Calculations on Sc-site La in ScCu2O4 [C2/c, monoclinic] (site fraction 1/4) with r2SCAN yield a M_tot per cell of 3.999 μB. Calculations on O-site Se in antiperovskite rubidium auride oxide [Pm-3m, cubic] (site fraction 1/7) with HSE06 yield a theoretical largest energy gap near the Fermi level of 1.316 eV and a theoretical energy of the lowest unoccupied state relative to the highest occupied state of 1.316 eV. With HSEsol, we obtain for the (100) surface of CdZn3O4 [I-42m] (4.7 Å film) a theoretical minimum direct energy gap of 1.140 eV. In experiments on CdZn3O4 (alloy, P63mc), the band gap is 2.46 eV (film, near-band-edge luminescence). Calculations on a neutral Nb-on-Zn antisite defect in Nb4ZnC2P [P-6m2, hexagonal] (32-atom supercell, elemental reference states) with r2SCAN yield an E_f of 1.1 eV. With PBEsol, we obtain for O-site H (4-fold site) in monoclinic Ba2BiTaO6 (site fraction 1/18) a theoretical largest energy gap near the Fermi level of 1.840 eV and a theoretical energy of the lowest unoccupied state relative to the highest occupied state of 0.217 eV. In experiments on Ba2BiTaO6 (R-3), the band gap is 3.2 eV (film, 40 nm, optical absorption). With r2SCAN, we obtain for Mg2CoRhSi [Pmc2_1, orthorhombic] a ΔE_f of -0.4 eV per atom. With LDA, we obtain for N-site B (site 1 of 2) in CoSb2-type iridium pernitride (site fraction 1/24) (remark: doubtful: it includes the strain energy of another functional's geometry) a ΔE_sub of 0.8 eV. With r2SCAN, we obtain for Ca3LaPt8 [Cm, monoclinic] a DOS near E_F (about ±0.4 eV) of 0.567 states/eV per atom. Calculations on a neutral S-on-Se antisite (3-fold site) in a sheet of Sb6S4Se2Te3 (30-atom cell, from the pure elements) with PBEsol yield an E_f of 0.0 eV. With rVV10, we obtain for a neutral H interstitial in Zr2TiVS8 [P-3m1, trigonal] (36-atom supercell, elemental reference states) (remark: doubtful: the cells may differ in a second way, such as a distortion that only some of them made, so their differences needn't come from the stated change) an E_f of 1.2 eV. With HSE06, we obtain for a (101) slab of K2MnCl4Br2 [I4/mmm, tetragonal] (17.0 Å thick film) a maximum atom-resolved spin moment of 3.328 μB. With SevenNet-0 (machine-learned potential), we obtain for Ti5Ru [P4/mmm, tetragonal] (remark: doubtful: it relaxed to a cell whose proportions differ from the given one's by over 8%) a mean atomic volume of 16 Å³/atom.